| compound | symmetry | case | theory | remark | result | measured |
|---|---|---|---|---|---|---|
| Ba-Pt-Zn compound BaPtZn$_3$ | Cmc2$_1$ | (010) slab, film thickness 6.0 Å | r2SCAN+SOC | doubtful: it includes the strain energy of another functional's geometry | γ$_{surf}$ 0.62 J/m^2 | - |
| Na2LiNb3Rh3In3 | Imm2 | - | BLYP | doubtful | hole conductivity effective mass (directional harmonic mean) 0.305 m_e | - |
| delafossite CuYO$_2$ | R$\bar{3}$m | substitutional W impurity at the Cu site, site fraction 1/13 | DFT-r2SCAN | - | cell spin magnetic moment 1 Bohr magnetons | - |
| Rb2VCl5Br | I4mm | neutral V interstitial, 36-atom cell, from the pure elements | DFT-PBEsol | - | formation enthalpy -0.99 eV | - |
| Cu$_2$MgSiSe$_4$ | I$\bar{4}$2m | - | DFT-r2SCAN | - | lattice constant a 5.677 Å; c-axis lattice parameter 10.88 Å; calculated density 4.693 g/cc; nearest-neighbor distance averaged over all atoms 2.365 Å; min. internuclear distance 2.301 Å | Cu2MgSiSe4 (orthorhombic, Pmn21): density = 4.676 g/cm³ (single crystal, calculated from X-ray cell) |
| Ba-Rh-Zn compound BaRh$_2$Zn$_2$ | I4/mmm | (100) slab, film thickness 6.7 Å | DFT-r2SCAN | - | work function Φ 3.56 eV | - |
| Mg-La-Pt-Al compound MgLaPt$_2$Al$_2$ | P$\bar{3}$m1 | substitutional Mn impurity at the Mg site, site fraction 1/6 | DFT-PBEsol | - | substitution energy 0.62 eV | - |
| Al | Fm-3m | (001) surface, 10.0 Å film | rSCAN | - | work function Φ 4.44 eV | work function = 4.41 eV (fcc, (001) face) |
| calcium aluminum oxide CaAl$_2$O$_4$ | P2$_1$/m | substitutional Br impurity at the O site (site 3 of 4), site fraction 1/16 | r2SCAN+rVV10 | doubtful: it includes the strain energy of another functional's geometry | substitution energy 7.67 eV | - |
| Pd-Au-Sn compound PdAuSn | I4mm | (110) slab, film thickness 7.5 Å | r2SCAN+SOC | doubtful | work function Φ 4.56 eV | - |
| Fe9Mo3Co2 | Amm2 | - | DFT-r2SCAN | doubtful | net magnetization 1.80 μB per atom | - |
| NiCuTe | - | (001) film, about 12 Å thick (on the ordered crystal's own axes), with Fe for the outermost Cu | DFT-PBEsol | - | work function Φ 4.18 eV | - |
| bismuth sulfide Bi$_2$S$_3$ | P$\bar{1}$ | - | DD-RSH-CAM | - | calculated widest gap in the density of states around E$_F$ 1.121 eV; calculated energy gap between occupied and unoccupied states 1.121 eV | Bi2S3 (orthorhombic, Pnma): band gap = 1.3 eV |
| scandium zirconium oxide Sc$_2$ZrO | Cmmm | neutral Sc vacancy, 36-atom supercell, referenced to the pure elements | r2SCAN+rVV10 | - | formation enthalpy 2.49 eV | - |
| calcium iridium oxide Ca$_5$Ir$_3$O$_{12}$ | P$\bar{6}$2m | substitutional Li impurity at the Ca site (6-fold site), site fraction 1/10 | DFT-r2SCAN | - | substitution energy 4.07 eV | - |
| ScHCl | R$\bar{3}$m | 2D sheet, number of layers: 2 | rVV10 | - | work function Φ 3.99 eV | - |
| indium aluminum phosphide In$_2$AlP$_3$ | P3m1 | substitutional Cd impurity at the In site (site 3 of 4), site fraction 1/16 | DFT-r2SCAN | - | lattice constant a 4.063 Å; c-axis lattice parameter 20.06 Å; mean distance between the dopant and its 4 nearest neighbours 2.528 Å; per-atom volume change ΔV/V$_0$ -0.135 % | - |
| Ag$_2$LiPSe$_4$ | I$\bar{4}$2m | - | DFT-r2SCAN | - | m$_e$* 0.21 m_e | - |
| Sc-Rh compound Sc$_3$Rh | Pnma | (010) slab, film thickness 12.6 Å | DFT-r2SCAN | - | work function Φ 2.99 eV | - |
| Ru-Cu-Al compound RuCu$_2$Al$_6$ | P$\bar{3}$m1 | (10$\bar{1}$0) slab, film thickness 10.5 Å | DFT-PBEsol | - | density of states within about 0.2 eV of the Fermi energy 0.468 states/eV per atom | - |
| strontium tin oxide Sr$_2$SnO$_4$ | P4$_2$/ncm | substitutional Re impurity at the Sr site, site fraction 1/8 | PBEsol0 | - | calculated widest gap in the density of states around E$_F$ 2.571 eV; calculated energy gap between occupied and unoccupied states 2.571 eV; cell spin magnetic moment 3 Bohr magnetons; highest spin magnetic moment among all atomic sites 2.597 Bohr magnetons | undoped Sr2SnO4 (Cmce): optical gap = 4.6 eV (roughly, at an unstated temperature, by optical absorption) |
| (11$\bar{2}$0) AgSr$_2$O$_2$Br surface | R$\bar{3}$m | film thickness 4.0 Å | PET-OMat-S (machine-learned potential) | - | γ$_{surf}$ 0.50 J/m^2 | - |
| hafnium nickel silicide Hf$_4$NiSi | P4/mcc | (101) slab, film thickness 8.0 Å | rMS-RPBEl | doubtful: it includes the strain energy of another functional's geometry | γ$_{surf}$ 2.01 J/m^2 | - |
| tin tungsten molybdenum sulfide Sn$_2$WMo$_2$S$_{10}$ | P1 | substitutional In impurity at the Sn site, site fraction 1/4 | PET-OMat-S (machine-learned potential) | doubtful: it includes the strain energy of another functional's geometry | substitution energy -0.11 eV | - |